DFT results

* YNbO4 (P-4m2): PBE0 computed band gap 3.86 eV; vs expt.: YNbO4 (C2/c): band gap 4.1 eV (powder, absorption edge and luminescence excitation)
* tin cadmium telluride SnCdTe2 (R-3m): DFT-LDA density of states within about 0.2 eV of the Fermi level 0.289 states/eV per atom, mean Fermi velocity 6.837 10⁵ m/s
* titanium niobium nitride TiNb2N3 (P-3m1): MACE-MPA-0 (machine-learned potential) shear modulus (Hill average) 112.9 GPa, Young's modulus (Hill average) 300.8 GPa, elastic constant C11 470.4 GPa, elastic constant C12 198.9 GPa, elastic constant C13 258.7 GPa, elastic constant C33 337.9 GPa
* Ca6SnBiN2 (Fm-3m): GGA-PBEsol lowest optical phonon at the zone centre (negative if imaginary) 81.10 cm⁻¹
* Ag2GeWSe6 (R3): PET-OMat-S (machine-learned potential) formation energy -0.12 eV/atom
* tungsten molybdenum nitride WMo3N4 (P2/m), +0.5% uniaxial strain along [010]: GGA-PBEsol lattice constant a 4.898 Å, lattice constant b 2.850 Å, lattice constant c 5.656 Å, density 11.10 g/cm³, mean distance to the nearest neighbour 2.159 Å, shortest distance from W to its first shell of neighbours 2.155 Å
* Au-Cu-In compound Au2CuIn (P4/mmm), +2% biaxial strain in the (001) plane: PET-MAD-S 1.6 (machine-learned potential) energy relative to the unstrained cell 1.829 meV/atom, mean in-plane stress, positive in tension 0.882 GPa
* titanium tungsten oxide TiWO5 (Pmc21), +0.75% shear strain between [001] and [010]: GGA-PBEsol energy relative to the unstrained cell 0.062 meV/atom, shear stress 0.162 GPa
* strontium barium ruthenium oxide SrBaRu2O6 (P4/mmm): MACE-MPA-0 (machine-learned potential) (remark: without LO-TO splitting) highest zone-center phonon frequency 594 cm-1
* Fe-Ni compound Fe7Ni (Im-3m), -1.5% uniaxial strain along [110]: MACE-MPA-0 (machine-learned potential) volume 11.8 Å³/atom
* La-Pd-Sn compound LaPdSn (F-43m): MACE-MPA-0 (machine-learned potential) lowest optical phonon at the zone centre (negative if imaginary) -42.45 cm⁻¹
* tin antimonide SnSb (P4/mmm): WC (remark: doubtful) mean Fermi velocity 11.68 10⁵ m/s
* Y-Mn-Ir-Pb compound Y2MnIrPb2 (P-4m2): PET-OMat-S (machine-learned potential) lowest optical phonon at the zone centre (negative if imaginary) 28.35 cm⁻¹
* hafnium tin oxide HfSnO4 (P-3m1): GGA-PBEsol computed smallest direct gap 2.280 eV
* CuAu-ordered InGaP2 (P-4m2): r2SCAN meta-GGA bulk modulus 77 GPa
* Mg5ZnO6 (C2/m): GGA-PBE formation energy -2.49 eV/atom
* tungsten oxide WO3 (Pm-3m), -0.8% uniaxial strain along [001]: DFT-LDA density 7.143 g/cm³, mean distance to the nearest neighbour 1.886 Å, shortest distance from W to its first shell of neighbours 1.878 Å, longest distance from W to its first shell of neighbours 1.894 Å, mean transverse strain 0.053 %; vs expt.: unstrained WO3 (P21/c): density 7.27 g/cm³ (X-ray density)
* W2ReO9 (P-3m1): MACE-MPA-0 (machine-learned potential) bulk modulus 204 GPa
* strontium iron titanium oxide SrFe2TiO6 (R32), on the lattice of SrAl2TiO6: GGA-PBEsol density of states within about 0.2 eV of the Fermi level 0.441 states/eV per atom, spin polarisation near the Fermi level -70.06 %, largest spin moment on one atom 2.515 μB
* lithium tantalum niobium oxide Li2TaNbO6 (C2/c): GGA-PBEsol computed band gap 3.78 eV
* Bi2S3, sheet: PBE+D3 computed smallest direct gap 1.489 eV
* antiperovskite Sc3BIn (Pm-3m): GGA-PBEsol formation energy -0.42 eV/atom
* Mo2S3Se (P3m1): PBE+D3(BJ) volume 17.8 Å³/atom
* CoIn2TiN4 (P-6m2): DFT-LDA (remark: doubtful: it includes the strain energy of another functional's geometry) formation energy -0.36 eV/atom
* matlockite-type BaFI: PBEsol+D3 (remark: doubtful) hole mass (harmonic mean over directions) 0.825 m_e
* CsNi2P6O18 (C2/m): PBE+U net magnetic moment 0.11 μB/atom
* scandium aluminum nitride ScAl3N4 (P3m1), at 8 GPa: GGA-PBEsol change in volume -3.984 %
* cubic K2SiF6, +0.8% uniaxial strain along [001]: GGA-PBE volume 15.7 Å³/atom; vs expt.: unstrained K2SiF6 (Fm-3m): volume 14.99 Å³/atom (diffraction)
* half-Heusler YPdBi (F-43m): revPBE bulk modulus 74 GPa
* zirconium bromide ZrBr2, nanosheet, on the lattice of ZrI2: DFT-LDA ionization energy 4.29 eV
* lutetium tantalum oxide LuTaO4 (Cmc21), at 10 GPa: mBJ computed band gap 4.65 eV
* NiSe, sheet, +4% biaxial strain in its plane: GGA-PBEsol lowest optical phonon at the zone centre (negative if imaginary) 40.75 cm⁻¹